IrIn2 intermetallic in Fm-3m, no. 225 by rMGGAC → electronic DOS in a window of about ±0.2 eV centered on the Fermi energy 0.482 states/eV per atom, average vF 8.640 10⁵ m/s
ordered ZnS0.5Se0.25Te0.25 in Pm, no. 6, +1.6% uniaxial strain along [100], other dimensions held by DD-RSH-CAM → calculated minimum direct band gap 2.291 eV
silver mercury tin sulfide Ag2HgSnS4 in I-42m, no. 121 by r2SCAN → calculated density 5.568 g/cc, mean NN distance 2.475 Å, cell parameter a 5.756 Å, c 11.94 Å, mean interatomic distance between silver and its 4 nearest neighbouring atoms 2.545 Å [expt.: Ag2HgSnS4 (orthorhombic): density = 5.774 g/cm³ (calculated from lattice parameters, X-ray)]
CaSi3Ge in Fmm2 by PBEsol → electronic DOS in a window of about ±0.2 eV centered on the Fermi energy 0.347 states/eV per atom, ħω_p (directional average) 6.605 eV, bulk resistivity × MFP, directional mean 11.95 10⁻¹⁶ Ω m²
ZrTiSb in P4/nmm by r2SCAN → calculated density 7.030 g/cc, mean NN distance 2.848 Å, cell parameter a 3.951 Å, c 7.894 Å, average nearest-neighbor distance at the 5-coordinate Zr site 2.940 Å
B4As3P in P-43m, no. 215 by MS1 → volume per atom 13.2 A^3/atom
RbKNaTiOF5 in Imm2, no. 44 by r2SCAN → volume per atom 14.8 A^3/atom
beryllium niobium oxide Be5NbO6 in C2/m, no. 12 by SevenNet-l3i5 (machine-learned potential) (remark: without LO-TO splitting) → maximum zone-center phonon frequency (no LO-TO splitting) 1143 cm^-1
Ag4Zn2Al intermetallic in Cmmm, no. 65 by HSE06 → heat of formation 0.00 eV/atom
ScAlCO in P63mc, no. 186, -0.8% uniaxial strain along [1-100] by DD-RSH-CAM → calculated minimum direct band gap 3.709 eV
cadmium gallium bismuth telluride CdGa4Bi4Te in R3m, no. 160, +3% biaxial strain in the (11-20) plane, other dimensions held by HSE06 → strain-induced change in total energy 16.63 meV atom⁻¹, mean biaxial stress (tension positive) 2.573 GPa
strontium oxide SrO3 in Aea2, no. 41, +3% shear strain between [100] and [010] by BLYP → average ε∞ 2.986, n_avg (long-wavelength limit, mean over directions) 1.728
ordered Mg0.25Hg0.25Zn0.5S in R3m, no. 160, -1.2% biaxial strain in the (0001) plane by HSE06 → lowest optical phonon frequency at Γ (imaginary shown as negative) 33.79 cm^-1
scandium zirconium magnesium nitride ScZr2MgN in P4/mmm, no. 123, +1.6% biaxial strain in the (001) plane by MGGAC → electronic DOS in a window of about ±0.2 eV centered on the Fermi energy 0.455 states/eV per atom
Hf2PtSe3Te3 in Cm by rVV10 → incompressibility 31 GPa
HfZrCO in P4/mmm by LDA → elastic-constant Debye temperature TD 536.4 K
NaAlSnTeSe3 in P1, no. 1, at 4 GPa by PBEsol → lowest optical phonon frequency at Γ (imaginary shown as negative) 46.83 cm^-1, average ε∞ 8.528, n_avg (long-wavelength limit, mean over directions) 2.920
CuAg2C3N3S3 in Cm, no. 8, +1.2% biaxial strain in the (001) plane by PBEsol → lowest optical phonon frequency at Γ (imaginary shown as negative) 40.18 cm^-1, average ε∞ 4.132, n_avg (long-wavelength limit, mean over directions) 2.033
RbGeP in R3m, no. 160 by LDA → calculated band gap 0.45 eV
Gd3As2Bi in P-3m1 by PBEsol → electronic DOS in a window of about ±0.2 eV centered on the Fermi energy 0.258 states/eV per atom, spin polarisation in the vicinity of the Fermi level 6.42 %, arithmetic mean of the Voigt and Reuss shear moduli 39.50 GPa, Hill-averaged Young's modulus 99.66 GPa, elastic modulus C11 116.3 GPa, elastic modulus C12 36.04 GPa
ordered HgSe0.5S0.5 in P-4m2, no. 115 by PET-OMat-S (machine-learned potential) → volume per atom 28.9 A^3/atom
lanthanum iron germanide LaFeGe3 in I4mm, no. 107 by HSE06 → volume per atom 18.5 A^3/atom [expt.: volume = 19.01 Å³/atom (295 K, diffraction)]
delafossite CuAlO2 in R-3m, no. 166, +1.6% uniaxial strain along [11-20] by PBEsol → strain-induced change in total energy 2.064 meV atom⁻¹, axial stress under uniaxial loading (tensile positive) 4.112 GPa
InWO4 in Cmmm by MACE-MPA-0 (machine-learned potential) (remark: doubtful: it relaxed to a cell whose proportions differ from the given one's by over 8%; without LO-TO splitting) → maximum zone-center phonon frequency (no LO-TO splitting) 753 cm^-1
ordered NaCaAs0.25P0.75 in P-43m, no. 215 by PBEsol → arithmetic mean of the Voigt and Reuss shear moduli 24.11 GPa, Hill-averaged Young's modulus 59.85 GPa, ω_max(Γ) of the simulation cell 252.4 cm^-1, mixing energy relative to NaCaP and NaCaAs in the F-43m structure 1.495 meV atom⁻¹, Hill-averaged Poisson ratio 0.241, speed of sound (longitudinal, polycrystalline) 5.585 km s⁻¹
BaSO3 in P21/m, no. 11, on the lattice of BaSeO3 by r2SCAN → mean NN distance 1.796 Å, average nearest-neighbor distance at the 3-coordinate S site 1.540 Å
ZrTi2SSe5 in P3m1, no. 156 by r²SCAN+rVV10 (remark: doubtful: it includes the strain energy of another functional's geometry) → heat of formation -1.42 eV/atom
Al3BN4 in P-43m, no. 215, +1% biaxial strain in the (110) plane by PBEsol (remark: without LO-TO splitting) → maximum zone-center phonon frequency (no LO-TO splitting) 753 cm^-1
InGaAl4P2Sb4 in Cm, no. 8 by r2SCAN → volume per atom 27.0 A^3/atom
Al3B3As4Sb2 in P3m1, no. 156 by AM05 → heat of formation 0.17 eV/atom
ordered InP0.5As0.25Sb0.25 in P-42m, no. 111 by PET-OMAD-S (machine-learned potential) → heat of formation -0.14 eV/atom
K2Mg3GeP4 in C222, no. 21 by PBEsol+D3(BJ) (remark: doubtful: it includes the strain energy of another functional's geometry) → heat of formation -0.49 eV/atom